First-principles data

Q: What does r2SCAN+rVV10 give for Cs5(N3)Cl4 (space group P4/mmm)?
A: The volume is 30.1 Å³/atom.

Task: estimate the r2SCAN meta-GGA result for CsSn(CO3)F (space group P-6m2, No. 187).
Answer: volume 17.5 Å³/atom

Q: What does r2SCAN meta-GGA give for PaPt4Ge12 (space group Im-3, No. 204)?
A: The volume is 18.7 Å³/atom.

Task: estimate the r2SCANh result for InAlSiO4 (space group P21/c, No. 14).
Answer: volume 15.0 Å³/atom

Task: estimate the r2SCAN meta-GGA result for KBe(CO3)F (space group P3, No. 143).
Answer: volume 12.3 Å³/atom

Task: estimate the r2SCAN meta-GGA result for MgRh2H2 (space group I4/mmm, No. 139).
Answer: volume 9.6 Å³/atom

Task: estimate the r2SCAN meta-GGA result for KBeNbO4 (space group Pna21).
Answer: volume 15.1 Å³/atom

Task: estimate the DFT (PBEsol) result for TiN (space group P63/mmc, No. 194).
Answer: volume 9.4 Å³/atom
In the lab, TiN (Fm-3m) shows a volume of 9.51 Å³/atom (diffraction).

Q: What does r2SCAN meta-GGA give for Cs2Mo3O9(TeO3) (space group P63, No. 173)?
A: The volume is 16.3 Å³/atom.
Measurements on it find a volume of 16.10 Å³/atom (293 K, diffraction).

Task: estimate the r2SCAN meta-GGA result for SrGa2P2 (space group P63/mmc).
Answer: volume 22.4 Å³/atom

Task: estimate the r2SCAN+rVV10 result for K4Hf3Se14 (space group C2/c, No. 15).
Answer: volume 28.3 Å³/atom

Task: estimate the r2SCAN meta-GGA result for LiSc2O3 (space group Cmmm, No. 65).
Answer: volume 10.2 Å³/atom

Task: estimate the r2SCAN meta-GGA result for Sr2Cu2Se (space group R-3m, No. 166).
Answer: volume 25.6 Å³/atom

Q: What does r2SCAN+D4 give for Li2CN2 (space group I4/mmm, No. 139)?
A: The volume is 11.5 Å³/atom.
When it is measured, the volume is 11.78 Å³/atom (diffraction).

Q: What does r2SCAN+rVV10 give for KNbSe2 (space group P-6m2, No. 187)?
A: The volume is 22.5 Å³/atom.
In experiments on KNbSe2 (P63/mmc), the volume is 22.34 Å³/atom (diffraction).

Q: What does r2SCAN+rVV10 give for AgO (space group C2/c, No. 15)?
A: The volume is 13.3 Å³/atom.
Experiment gives AgO (P21/c) a volume of 13.25 Å³/atom (diffraction).

Q: What does rev-vdW-DF2 give for TlAsS4 (space group Pnc2, No. 30)?
A: The volume is 22.8 Å³/atom.

Q: What does r2SCAN+rVV10 give for PdAsP (space group Cc, No. 9)?
A: The volume is 18.1 Å³/atom.

Q: What does r2SCAN meta-GGA give for MgNH (space group P4/nmm, No. 129)?
A: The volume is 11.3 Å³/atom.
In experiments on MgNH (P6/m), the volume is 11.87 Å³/atom (300 K, diffraction).

Q: What does r2SCAN+rVV10 give for CaSc2I6 (space group P312, No. 149)?
A: The volume is 36.6 Å³/atom.

Q: What does r2SCAN meta-GGA give for KIO3 (space group R3, No. 146)?
A: The volume is 17.8 Å³/atom.
In experiments on KIO3 (P1), the volume is 17.78 Å³/atom (diffraction).

Task: estimate the r2SCAN+D4 result for ThTe2Br2 (space group P-1, No. 2).
Answer: volume 37.2 Å³/atom

Q: What does r2SCAN meta-GGA give for Ni5AlSe (space group P4/mmm, No. 123)?
A: The volume is 12.0 Å³/atom.

Q: What does r2SCAN meta-GGA give for PbV2O6 (space group C2/m, No. 12)?
A: The volume is 15.2 Å³/atom.

Task: estimate the r2SCAN meta-GGA result for sulvanite-type Cu3VSe4.
Answer: volume 21.7 Å³/atom

Q: What does r2SCAN meta-GGA give for La2CoMnO6 (space group C2/m, No. 12)?
A: The volume is 11.7 Å³/atom.

Q: What does r2SCAN+rVV10 give for NaSbTe2 (space group R-3m)?
A: The volume is 31.1 Å³/atom.

Q: What does DFT (PBEsol) give for Zr2Nb3Al (space group P63/mmc)?
A: The volume is 19.0 Å³/atom.

Task: estimate the r2SCAN meta-GGA result for Hf6Sn2B (space group P-62m, No. 189).
Answer: volume 19.8 Å³/atom

Q: What does r2SCAN+rVV10 give for HfBeB (space group Pmmm)?
A: The volume is 11.2 Å³/atom.

Q: What does r2SCAN meta-GGA give for LiCu (space group P4/mmm, No. 123)?
A: The volume is 12.5 Å³/atom.

Q: What does DFT (PBE) give for Ti5B4N3 (space group P-3m1, No. 164)?
A: The volume is 9.1 Å³/atom.